Fe2Ge (0001) surface (P-3m1), slab: large
functional: BEEF-vdW, on RPBE's structures
ΔE_ads of H* (DFT, BEEF-vdW): -0.62 eV
ΔE_ads of Cl* (DFT, BEEF-vdW): -1.46 eV
difference in adsorption energies ΔE_ads(H) − ΔE_ads(Cl) at the BEEF-vdW level: 0.84 eV

ordered CsBa0.5Sr0.5Br3 (P21/c)
functional: r²SCAN
ρ: 3.72 g/cm³
formation energy ΔE_cp relative to the most competing phases: 23 meV per atom
atomisation energy per atom: 3.62 eV atom⁻¹

IrSnAs (Pmn21)
functional: r²SCAN+rVV10
bulk modulus B_0: 148 GPa

SmIrIn (Pnma)
functional: r²SCAN
heat of formation: -0.79 eV atom⁻¹

KGaSe2 (I4/mcm)
functional: r²SCAN+rVV10
computed band-gap energy: 2.41 eV

Ra6AgS5 (P21/m)
functional: r²SCAN+rVV10
ρ: 6.07 g/cm³
formation energy ΔE_cp relative to the most competing phases: 45 meV per atom
atomisation energy per atom: 4.27 eV atom⁻¹
Fermi-level density of states: 0.23 per eV per atom

Sr4GeO6 (R-3c)
functional: r²SCAN
V/N: 14.5 Å³/atom

HfTiO4 (P2/c)
functional: r²SCAN
bulk modulus B_0: 167 GPa
observed: HfTiO4 (columbite-type (alpha-PbO2), disordered cations, Pbcn): bulk modulus 147 GPa (ceramic, 300 K, high-pressure x-ray diffraction)

Cs3ThRu4Si2P2 (P4/nmm)
functional: HSE
computed band-gap energy: 0.00 eV

RbSr2Th2Ti4VO16 (P21/c)
functional: r²SCAN
V/N: 13.0 Å³/atom

Ga6SbIO14F2 (Imm2)
functional: optB86b-vdW
magnetic moment: 0.00 μB/atom

Cd3O2S (Cc)
functional: r²SCAN
V/N: 18.8 Å³/atom